Simulation summary

Formula; Space group; Case; Theory; Remark; Result; expt.
Li4Sr4BiSb3; I4mm; -; DFT (PBEsol); doubtful; "direction-averaged optical dielectric constant 11.09; n_avg (long-wavelength limit, mean over directions) 3.330"; -
orthorhombic Ga3NP2 (010) surface; Imm2; 10.9-Å-thick slab; HSEsol; -; theoretical energy band gap 1.1 eV; -
tetragonal MnAu5Cu intermetallic; P4/mmm; V_Mn^{0} center, 28 atoms per supercell; HSE06 hybrid DFT; -; "density of states within about 0.4 eV of the Fermi energy 0.194 states/eV per atom; spin polarisation near the Fermi level 10.34 %; net spin magnetisation per cell 14.72 Bohr magnetons; highest spin moment of any atom 4.593 Bohr magnetons"; -
cubic indium selenide In3Se4; Fd-3m; -; DFT (PBEsol); -; cell volume per atom 27 Å^3/atom; -
triclinic Ga2AlP2As; P1; V_Ga^{0} center (site 3 of 4), 24 atoms per supercell; HSE06 hybrid DFT; -; "theoretical largest Eg near the Fermi energy 1.548 eV; theoretical energy separation between the highest filled and lowest empty states 0.000 eV"; -
monoclinic Ge3BiGaTe6; Cm; V_Ge^{0} center (site 1 of 3), 33 atoms per supercell; DFT-LDA; -; density of states within about 0.4 eV of the Fermi energy 0.445 states/eV per atom; -
Zr3W3N4; C2; (100) surface, 11.8 Å film; HSE06 hybrid DFT; doubtful: it includes the strain energy of another functional's geometry; E_surf 2.1 J m⁻²; -
Cd5Zn2Se3Te4; P1; neutral Zn-on-Te antisite (site 3 of 4), 28-atom cell; r2SCAN meta-GGA; -; "theoretical largest Eg near the Fermi energy 0.656 eV; theoretical energy separation between the highest filled and lowest empty states 0.656 eV"; -
monoclinic Fe2Co2Al7 intermetallic; C2/m; (100)-oriented surface, 8.9-Å-thick slab; HSE06 hybrid DFT; doubtful: it includes the strain energy of another functional's geometry; E_surf 1.9 J m⁻²; -
ScTiPt; P-62m; -; r2SCAN+D3(BJ); -; cell volume per atom 18 Å^3/atom; -
orthorhombic ScRh6Ga5 intermetallic; Cmmm; (010)-oriented surface, 19.2-Å-thick slab; optB88-vdW; -; density of states within about 0.2 eV of the Fermi energy 0.341 states/eV per atom; -
CaNi4Ge6; I-42m; -; r2SCAN+rVV10; -; formation enthalpy -0.3 eV per atom; -
yttrium scandium telluride YSc2Te4; -; (001) surface slab, slab thickness of about 13 Å, indexed in the ordered cell, Te atoms nearest the surface replaced with S; DFT (PBEsol); -; "mean nearest-neighbor separation 2.654 angstrom; geometric thickness (center to center of the outermost atoms) 11.46 angstrom; separation between a replacement atom and the closest atom in the rest of the thin film 2.297 angstrom"; -
tetragonal CaAu2In2 intermetallic; I4/mmm; (100)-oriented surface, 4.3-Å-thick slab; r2SCAN meta-GGA; -; density of states within about 0.2 eV of the Fermi energy 0.567 states/eV per atom; -
rhombohedral potassium indium bismuth bromide K2InBiBr6; R3; Sb_Bi center, site fraction 1/4; PBEsol+D3(BJ); -; "theoretical largest Eg near the Fermi energy 1.632 eV; theoretical energy separation between the highest filled and lowest empty states 1.632 eV"; -
monoclinic Ag2HgSnS3Te (010) surface; Cm; 16.3-Å-thick slab; DFT (PBEsol); -; E_surf 0.3 J m⁻²; -
Ni3Si; Pm-3m; (311) surface, 7.3 Å film; DFT-LDA; -; density of states within about 0.2 eV of the Fermi energy 0.922 states/eV per atom; -
tetragonal indium tin sulfide In2SnS; I-42d; Sb_Sn center, site fraction 1/8; r2SCAN meta-GGA; -; ΔE_sub 0.1 eV; -
PtCu3; Pm-3m; Be substituting for Cu, 1 in 24; r2SCAN meta-GGA; -; ΔE_sub -0.7 eV; -
orthorhombic molybdenum nickel phosphide MoNiP (010) surface; Pnma; 10.9-Å-thick slab; HSEsol; -; theoretical energy band gap 0.0 eV; bulk MoNiP (Fe2P type, P-62m): band gap = 0 eV (a metal, no gap)
tetragonal Na2BeGeSe4; I-4; -; AM05; -; harmonic mean of the directional hole effective masses 0.495 m₀; -
rhombohedral Zn4In4PO9; R3m; middle dopant pair; HSE06 hybrid DFT; doubtful: it includes the strain energy of another functional's geometry; E_int of the pair (< 0 for attraction) 2.180 eV; -
tetragonal FeCo5Al4 intermetallic; P4/mmm; (110)-oriented surface, 8.0-Å-thick slab; DFT (PBEsol); -; theoretical energy band gap 0.0 eV; -
hexagonal hafnium gallium carbide Hf3GaC2; P63/mmc; -; r2SCAN meta-GGA; -; "unit-cell edge length a 3.291 angstrom; lattice parameter c 19.19 angstrom"; -
α-NaFeO2-type KCeS2; -; -; PBEsol+SOC; doubtful: the moment doesn't fit the electron count, so bands are partly filled on this k-mesh; "highest spin moment of any atom 0.869 Bohr magnetons; largest orbital moment magnitude on any atom 0.828 Bohr magnetons"; ordered moment = 0.32 μB (delafossite, rhombohedral, for Ce, 0.072 K, neutron powder diffraction)
rhombohedral titanium manganese selenide Ti4MnSe8; R-3m; Pb_Ti center (site 2 of 2), site fraction 1/16; mBEEF; -; "density of states within about 0.4 eV of the Fermi energy 0.316 states/eV per atom; highest spin moment of any atom 4.414 Bohr magnetons"; -
trigonal sodium chromium selenide NaCrSe2; P-3m1; Mn_Cr center, site fraction 1/9; r2SCAN+rVV10; -; "net spin magnetisation per cell 28 Bohr magnetons; highest spin moment of any atom 4.085 Bohr magnetons"; -
zirconium germanide Zr2Ge; -; (100) surface slab, ca. 8 Å thick, outermost germanium exchanged for silicon; GAM; -; density of states within about 0.2 eV of the Fermi energy 1.236 states/eV per atom; -
tetragonal W2Ir3Zn intermetallic; P4/mmm; W_Zn^{0} center, 24 atoms per supercell; HSE06 hybrid DFT; -; density of states within about 0.4 eV of the Fermi energy 0.254 states/eV per atom; -
tetragonal SiGe; P4122; Sb_Si center, site fraction 1/32; DFT-LDA; doubtful: it includes the strain energy of another functional's geometry; ΔE_sub 0.7 eV; -
Eu2CN2Cl2; C2/m; (010) surface, 10.3 Å film; HSE06 hybrid DFT; -; net magnetization 2.0 μ_B/atom; -
NbWCN; Cm; -; r2SCAN meta-GGA; -; "unit-cell edge length a 7.642 angstrom; unit-cell edge length b 2.941 angstrom; lattice parameter c 7.655 angstrom"; -